Simulation summary

trigonal V2YBa2F11 (P32, trigonal) by hybrid DFT (HSE06) => max. abs. magnetic moment per V atom (within atomic spheres) 2.24 Bohr magnetons
C20H24CuN18O8 (P-1) by hybrid DFT (HSE06) => max. abs. magnetic moment per Cu atom (within atomic spheres) 0.76 Bohr magnetons
hexagonal RhBa3N3 (P63/m, hexagonal) by hybrid DFT (HSE06) => max. abs. magnetic moment per Rh atom (within atomic spheres) 0.16 Bohr magnetons, max. abs. magnetic moment per N atom (within atomic spheres) 0.11 Bohr magnetons
tetragonal iron(III) arsenate (I-4, tetragonal) by hybrid DFT (HSE06) => max. abs. magnetic moment per Fe atom (within atomic spheres) 3.88 Bohr magnetons, max. abs. magnetic moment per O atom (within atomic spheres) 0.12 Bohr magnetons [measured: FeAsO4 (P21/c): ordered moment 4.01 μB (for Fe, 4.2 K, time-of-flight neutron powder diffraction)]
orthorhombic Li5VO9P2 (Ibam, orthorhombic) by hybrid DFT (HSE06) => max. abs. magnetic moment per V atom (within atomic spheres) 1.53 Bohr magnetons
rhombohedral Ni3Mn2VP6O24 (R3, rhombohedral) by hybrid DFT (HSE06) => max. abs. magnetic moment per Mn atom (within atomic spheres) 4.17 Bohr magnetons, max. abs. magnetic moment per Ni atom (within atomic spheres) 1.71 Bohr magnetons, max. abs. magnetic moment per O atom (within atomic spheres) 0.10 Bohr magnetons
K2Fe(PO4)2 (P-3) by hybrid DFT (HSE06) => max. abs. magnetic moment per Fe atom (within atomic spheres) 3.89 Bohr magnetons, max. abs. magnetic moment per O atom (within atomic spheres) 0.11 Bohr magnetons
Ba2CeMoO6 (I4/m) by hybrid DFT (HSE06) => max. abs. magnetic moment per Mo atom (within atomic spheres) 1.03 Bohr magnetons